r2SCAN+rVV10 gives mullite-type Bi2Fe4O9 a volume of 13 Å³ per atom. In experiments on it, the volume is 13.43 Å³/atom (diffraction).
PBE+D3 gives cubic Cu2MnIn in Fm-3m a magnetic moment of 0.9 μB per atom. Measurements on Cu2MnIn (Fm-3m) find a saturation moment per atom of 1 μB.